| Formula | Space group | System | Functional | Mean atomic volume [Å^3/atom] | experiment |
|---|---|---|---|---|---|
| Zr2CuAs4 | P-4m2, No. 115 | biaxial ε∥ = +0.75%, (001) plane | r2SCAN+SOC | 19 | - |
| WNi3 | I4/mmm, No. 139 | - | WC | 12 | - |
| ordered Ta0.5Nb0.5P | Pmm2, No. 25 | - | DFT-PBEsol | 16 | - |
| K2PtCl4 | P4/mmm, No. 123 | - | DFT-r2SCAN | 29 | volume 29.23 Å³/atom (diffraction) |
| TiSn | P63/mmc, No. 194 | - | HISS | 22 | - |
| Sr2AuSb | Amm2, No. 38 | - | PET-OMat-S (machine-learned potential) | 33 | - |
| In2Ga2AsP2Sb | P2 | -1% biaxial strain in the (100) plane | DFT-r2SCAN | 25 | - |
| Na4Ta3NbO12 | Im-3m | - | DFT (LDA) | 12 | - |
| LuZrPSe | R3m, No. 160 | - | PET-MAD-S 1.6 (machine-learned potential) | 21 | - |
| MoNiAl2 | P4/mmm, No. 123 | - | MS2 | 13 | - |
| ordered NbAs0.25P0.75 | Pmm2, No. 25 | biaxial ε∥ = -1.5%, (001) plane | PET-MAD-S 1.6 (machine-learned potential) | 16 | - |
| TiAg2Au | I4/mmm | - | EAM (force field) | 17 | - |
| La3ZnN | P4/mmm, No. 123 | - | MACE-MPA-0 (machine-learned potential) | 25 | - |
| MnWB4 | Immm, No. 71 | - | r2SCAN+rVV10 | 9 | - |
| CrGeN2 | P63/mmc | - | DFT-r2SCAN | 10 | - |
| Pt2Mo-type VNi2 | Immm | +1% uniaxial strain along [001] | DFT-HSE06 | 11 | unstrained VNi2 (Immm): volume 11.57 Å³/atom (diffraction) |
| Ba2BiO6 | Fm-3m, No. 225 | - | DFT-PBEsol | 16 | - |
| ordered Hg0.6Zn0.4Te | I-4m2, No. 119 | - | PET-OMat-S (machine-learned potential) | 34 | - |
| KICl2 | R-3m | - | DFT-PBEsol | 31 | KICl2 (P21/c): volume 33.47 Å³/atom (diffraction) |
| PdGe | P213, No. 198 | - | MACE-MPA-0 (machine-learned potential) | 16 | PdGe (Pnma): volume 15.75 Å³/atom (diffraction) |
| Sc4Al2CN | P-3m1, No. 164 | - | DFT-PBEsol | 16 | - |
| Mg2Al3In3 | C222 | - | HSE12 | 21 | - |
| Mg2Cd2HgTe5 | R3m | at 1.5 GPa | DFT-PBEsol | 33 | - |
| Ca2ScAg3 | P4/mmm, No. 123 | - | HSEsol | 23 | - |